First-principles data

| Crystal | Space group | Case | Method | Result | measured |
|---|---|---|---|---|---|
| Sr2MgAg3Al4 | P-4m2 | - | DFT-r2SCAN | mean density of states in a window of roughly ±0.4 eV centred on EF 0.494 states/eV per atom | - |
| FePdP (iron palladium phosphide) | P4/nmm, No. 129 | (100) surface plane, 5.4 Å film | DFT (LDA) | work function φ 5.1 eV | - |
| HfNb4MoN6 | R3 | Bi substituting for Hf, 1 in 4 | BEEF-vdW | mean density of states in a window of roughly ±0.4 eV centred on EF 0.229 states/eV per atom | - |
| Sc₃Rh₂ intermetallic | P-3m1, No. 164 | - | DFT-r2SCAN | unit-cell edge length a 4.485 Å; c lattice constant 5.616 Å; crystallographic density Dx 5.782 g/cc; nearest-neighbor distance averaged over all atoms 2.756 Å; shortest nearest-neighbor distance 2.746 Å | - |
| TiSn3S7Se | R3m | Al substituting for Sn, 1 in 6 | DFT (LDA) | computed largest Eg near the Fermi energy 0.229 eV; computed E_gap (HOMO-LUMO) 0.000 eV | - |
| SnGe5Si2 | Amm2 | C substituting for Si, 1 in 8 | DFT-HSE06 | energy of substitution 2.5 eV | - |
| TiPtCu₂ intermetallic | P2₁/m, No. 11 | - | DFT-PBEsol | V/N 13 Å^3/atom | - |
| ordered Cd₀.₂Hg₀.₂Zn₀.₆Te | Cm, No. 8 | - | Stillinger-Weber (force field) | Voigt–Reuss–Hill shear modulus 18.75 GPa; isotropic Young's modulus in the Voigt–Reuss–Hill (VRH) scheme 49.81 GPa; ν (Hill average) 0.328; longitudinal sound velocity vl (polycrystalline) 3.423 km s⁻¹; polycrystalline transverse sound velocity 1.731 km s⁻¹; Debye temperature ΘD from the average sound velocity 185.1 K | - |
| B19 TiAu | Pmma, No. 51 | - | MACE-MPA-0 (machine-learned potential) | V/N 17 Å^3/atom | TiAu (Pm-3m): volume 17.23 Å³/atom (diffraction) |
| Ta₃TiC₂Sn₂ | P3m1, No. 156 | - | HSEsol+SOC | computed energy band gap 0.0 eV | - |
| ordered Mg₀.₅Cd₀.₅Te₀.₅S₀.₅ | Cm, No. 8 | - | SOGGA | V/N 28 Å^3/atom | - |
| RbSbO2 | C2/c | (001) surface, 7.0 Å film | r2SCAN+D3(BJ)-ATM | conduction band minimum below the vacuum level 2.0 eV | - |
| Ir3Zn2 | R-3m | Ga substituting for Zn, 1 in 14 | DFT-HSE06 | mean density of states in a window of roughly ±0.4 eV centred on EF 0.382 states/eV per atom | - |
| CdHg2SeTe2 | C2 | Al substituting for Cd, 1 in 4 | DFT-r2SCAN | energy of substitution 0.8 eV | - |
| CsAsH₂ | Cm, No. 8 | (010) surface plane, 11.9 Å film | DFT-PBEsol | computed energy band gap 1.8 eV | - |
| WTiMo2Se7S | P1 | middle pair | rev-vdW-DF2 | mean density of states in a window of roughly ±0.4 eV centred on EF 0.359 states/eV per atom | - |